Ti3Cu2Al (No. 123), Cu-site Co, 1 in 8 | DFT-PBEsol | energy of substitution: -0.37 eV
FeTeO3F(001) surface (No. 14), 18.5 Å film | HSE12s (remark: not the ground state) | CBM depth below vacuum: 3.74 eV
PuIr2Si2 (P4/nmm), (100) surface, 4.1 Å film | optB86b-vdW+SOC (remark: not the ground state) | magnetic moment: 0.99 μB per atom
Ca2PtO4(100) surface (No. 55), 8.6 Å film | hybrid DFT (HSE06) | calculated band gap Eg: 1.45 eV
SrPb2C3O9 (C2) | AM05 (remark: doubtful: it includes the strain energy of another functional's geometry) | enthalpy of formation: -1.69 eV/atom
akimotoite (magnesium metasilicate), Mg-site Sb, 1 in 14 | DFT-PBEsol (remark: doubtful: the cell isn't fully relaxed) | energy of substitution: 8.38 eV
At2Br, nanosheet | DFT (r2SCAN) | IP: 6.15 eV
vanadium monoselenide (No. 63) | TM | maximum site-projected spin moment: 2.326 μB
PtNiSi(100) surface (No. 129), 12.4 Å film | r2SCAN+rVV10 | calculated band gap Eg: 0.00 eV [experiment: bulk PtNiSi (P-62m): band gap 0 eV (metallic, no gap)]
calcium nitride hydride (No. 166), neutral H-site vacancy, 28-atom cell | r2SCAN+D3(BJ)-ATM | net spin magnetic moment per cell: 1 μB | maximum site-projected spin moment: 0.019 μB
Ca3Pt2Ga4 (No. 12), Pt-site Al, 1 in 6 | hybrid DFT (HSE06) | mean density of states in a window of roughly ±0.4 eV centred on EF: 0.395 states/eV per atom
Hf3TiS7Se (No. 8), neutral S-site vacancy (site 3 of 7), 36-atom cell, from the pure elements | DFT (LDA) (remark: doubtful: it includes the strain energy of another functional's geometry) | E_f: 3.34 eV
CrGaSe3 (No. 11), nanosheet, 2 layers | BEEF-vdW | maximum site-projected spin moment: 3.008 μB
Ta4VS8 (No. 8) | DFT (r2SCAN) (remark: doubtful: the cell and its end members may not have kept one structure) | ΔE_mix vs. C2/m V5S8 and C2/m Ta5S8: -24.29 meV per atom
Sc2NiAl (No. 123) | DFT-PBEsol | V/N: 17.1 Å3/atom
TiTa2Nb2(110) surface (No. 12), 4.3 Å film | PET-OMAD-S (machine-learned potential) | surface energy: 2.41 J/m2
NbPdCu4 (No. 216), Nb-site Mo, 1 in 4 | SOGGA (remark: doubtful: it includes the strain energy of another functional's geometry) | energy of substitution: 1.42 eV
Ni2Cu(001) surface (No. 15), 8.1 Å film | DFT (r2SCAN) | mean nearest-neighbour distance: 2.425 Å | film thickness t from the outermost nuclear positions: 6.193 Å | minimum nearest-neighbour distance: 2.396 Å
BiSb2GaSe6 (No. 8), nanosheet, 2 layers | hybrid DFT (HSE06) | calculated band gap Eg: 0.96 eV
BeZnSiGeAs4 (I-4) | GAM | harmonic average of the effective mass of holes over crystal directions: 0.158 mₑ | ΔE_mix vs. I-4 BeZnGe2As4 and I-4 BeZnSi2As4: 5.252 meV per atom
CaLaCuTe3 (P21/m), (110) surface, 7.7 Å film | hybrid DFT (HSE06) | IP: 4.89 eV
Sc4ZrCu (No. 123), neutral native Cu interstitial, 24-atom cell | BLYP | mean density of states in a window of roughly ±0.4 eV centred on EF: 1.306 states/eV per atom
GaAl3PSb3(11-20) surface (No. 160), 4.2 Å film | hybrid DFT (HSE06) | IP: 5.73 eV
YbCoIn5 (No. 123), neutral In-on-Yb antisite, 28-atom cell, from the pure elements | DFT (LDA) (remark: doubtful: it includes the strain energy of another functional's geometry) | E_f: 2.89 eV
Mg4CuO5(110) surface (No. 139), 8.4 Å film | DFT (r2SCAN) | magnetic moment: 0.10 μB per atom
LaY4Al2 (R-3m), (10-11) surface, 9.0 Å film | DFT-PBEsol | mean density of states in a window of roughly ±0.2 eV centred on EF: 1.186 states/eV per atom
PtSeTe(010) surface (No. 11), 3.9 Å film | mBEEF | mean density of states in a window of roughly ±0.2 eV centred on EF: 0.654 states/eV per atom
Cs2CuAgO2 (No. 69) | DFT (r2SCAN) | enthalpy of formation: -0.98 eV/atom
Cu2O3 (Fdd2), (010) surface, 5.9 Å film | HISS | calculated Eg^dir: 2.183 eV
MgScZnIn (No. 216), Mg-site Ag, 1 in 8 | DFT (r2SCAN) | energy of substitution: 0.18 eV
MgNi2Al(110) surface (No. 225), 8.3 Å film | BLYP | E_vac − EF: 3.89 eV
TiAu2Al (No. 225) | DFT (LDA) | calculated band gap Eg: 0.00 eV